Experiment gives MgCr2O4 (picrochromite, Fd-3m) a formation enthalpy of -1783.6 kJ/mol (298.15 K). MgCr2O4 [Cmcm] was studied in optB88-vdW, where its energy of formation equals -2.4 eV/atom.
When LaAl3 (P63/mmc) is measured, the formation enthalpy is -176 kJ/mol (powder, direct calorimetry). Within r2SCANh, Ni3Sn-type LaAl3 [P63/mmc] is found to have an energy of formation of -0.5 eV/atom.